Within GAM, Si₁₁Ge (C2) is found to have a volume per atom of 18.2 Å³/atom.
Within hybrid DFT (HSE06), Nb substituting for Ti in Ti3Ir2Sn3 (P-62m) (1 in 9) is found to have a substitutional energy of 0.59 eV.
Within SCAN+rVV10, a neutral O vacancy in NpOSe (P4/nmm) (24-atom cell) is found to have a density of electronic states g(E) within roughly 0.4 eV on either side of the Fermi level of 1.887 states/eV per atom, a spin polarisation of the electronic states near the Fermi level of 99.94 %, a total spin magnetic moment of the cell of 26 Bohr magnetons and a largest local spin magnetic moment μ_spin of 3.529 Bohr magnetons.
Cs substituting for Rb in RbK2IrH6 (Fm-3m) (1 in 4) was studied in DFT (r2SCAN), where its cell length a equals 8.560 Å, its doped-site bond distance d_avg, averaged over the 6 nearest neighbours equals 2.622 Å and its lattice volume change on a per-atom basis equals 2.167 %.
Within DFT-PBEsol, a neutral F vacancy defect (VF) in YCaSe₂F (P4/nmm) (30 atoms per supercell) is found to have a density of electronic states g(E) within roughly 0.4 eV on either side of the Fermi level of 0.053 states/eV per atom.
Al₂In₃P₅ (Cm) was studied in SOGGA, where its volume per atom equals 23.1 Å³/atom.
Within PET-MAD-S 1.6 (machine-learned potential), HfCs₂Cl₄Br₂ (C2/m) is found to have a bulk modulus B of 13 GPa.
Within PBEsol+D3, the (001) surface of CdRb₂F₄ (I4/mmm) (6.9 Å thick layer) is found to have a calculated smallest direct gap of 4.703 eV.
Within hybrid DFT (HSE06), the (100) surface of Ga₂IrLa₅ (Pbam) (7.9 Å thick layer) (remark: doubtful: it includes the strain energy of another functional's geometry) is found to have a surface energy of 0.71 J m-2.
Within DFT (r2SCAN), the (100) surface of AlFeLa₂O₆ (I4/m) (5.4 Å thick layer) (remark: not the ground state) is found to have an ionization potential of 4.87 eV.
The (11-20) surface of RhLiRb₂Br₆ (P-3m1) (7.3 Å thick layer) was studied in hybrid DFT (HSE06), where its avg. NN distance r_NN equals 2.678 Å, its z_max − z_min of the slab's atomic positions equals 6.838 Å and its minimum interatomic distance equals 2.473 Å.
RhNbP (Pnma) was studied in optB86b-vdW (remark: doubtful: it includes the strain energy of another functional's geometry), where its E_form equals -0.89 eV per atom.
Within PET-OMat-S (machine-learned potential), MnMoFe₂ (Immm) is found to have a volume per atom of 12.4 Å³/atom.
AgNbO3 (Pm-3m) was studied in DFT (r2SCAN), where its volume per atom equals 12.4 Å³/atom. Measurements on AgNbO3 (Pbcm) find a volume of 12.15 Å³/atom (292 K, diffraction).
Within SG4, the (11-20) surface of YZrB4 (P6/mmm) (6.4 Å film) is found to have a density of electronic states g(E) within roughly 0.2 eV on either side of the Fermi level of 0.555 states/eV per atom.
The (001) surface of ULiN₂ (I4₁/amd) (13.8 Å thick layer) was studied in DFT-PBEsol, where its work function φ equals 1.80 eV.
Within MACE-MPA-0 (machine-learned potential), the (001) surface of TaNi (P4/nmm) (11.5 Å film) is found to have a surface energy of 2.61 J m-2.
Cd2AlIn3O8 (R-3m) was studied in WC (remark: doubtful: it includes the strain energy of another functional's geometry), where its formation energy referenced to the Fd-3m phases of CdIn₂O₄ and CdAl₂O₄ equals 27.52 meV per atom.
Zn₂Ni₄Y₂La (C2/m) was studied in SevenNet-0 (machine-learned potential) (remark: without LO-TO splitting), where its maximum zone-center phonon frequency (no LO-TO splitting) equals 217 cm-1.
Within DFT (r2SCAN), ZnPd₆Mo (P4/mmm) is found to have a density of electronic states g(E) within roughly 0.4 eV on either side of the Fermi level of 0.595 states/eV per atom.
Within DFT-PBEsol, Mg₂BaPNO₈ (P3) is found to have a CBM effective mass of 0.52 m0.
UCuAs2 (P4/nmm) was studied in PBEsol+SOC, where its calculated E_g equals 0.00 eV.
Within DFT-PBEsol, Ta2W (I4/mmm) is found to have a density of electronic states g(E) within roughly 0.2 eV on either side of the Fermi level of 0.910 states/eV per atom and a ⟨v_F⟩ of 5.471 10⁵ m/s.
Within r2SCAN+SOC, Cd at the Ca position (CdCa) in CuRh₃Ca₂Sb₄ (C222) (substituted fraction x = 1/6) is found to have a density of electronic states g(E) within roughly 0.4 eV on either side of the Fermi level of 0.507 states/eV per atom.
Within rMS-RPBEl, Ru₂ZrBa₃O₉ (P6₃/mmc) is found to have a density of electronic states g(E) within roughly 0.4 eV on either side of the Fermi level of 0.455 states/eV per atom.
Within hybrid DFT (HSE06), Ru at the Mg position (RuMg) in ilmenite magnesium titanate (substituted fraction x = 1/8) (remark: doubtful) is found to have a calculated width of the largest electronic gap close to E_F of 2.576 eV. In the lab, undoped MgTiO3 (R-3) shows a band gap of 3.7 eV (298 K).
Within DFT (r2SCAN), CrInCs₂Cl₆ (Fm-3m) (remark: not the ground state) is found to have a largest local spin magnetic moment μ_spin of 2.882 Bohr magnetons.
The (11-20) surface of CdPb₂STe₂ (P-3m1) (4.3 Å thick layer) was studied in EV93, where its calculated smallest direct gap equals 1.639 eV.
The (101) surface of AgCu2 (I4/mmm) (10.6 Å film) was studied in r2SCAN+SOC, where its calculated E_g equals 0.00 eV.
AlPd₂ (Pnma) was studied in DFT (r2SCAN), where its density of electronic states g(E) within roughly 0.4 eV on either side of the Fermi level equals 0.343 states/eV per atom.
Within hybrid DFT (HSE06), neutral Ta on the Nb site (TaNb) (site 3 of 3) in Nb₃TaO₁₀ (P1) (28-atom supercell, elemental reference states) (remark: doubtful) is found to have an E_form of -0.61 eV.
Within DFT (r2SCAN), S substituting for Se in Sc2CuSe (P21/m) (1 in 8) is found to have a substitutional energy of -0.62 eV.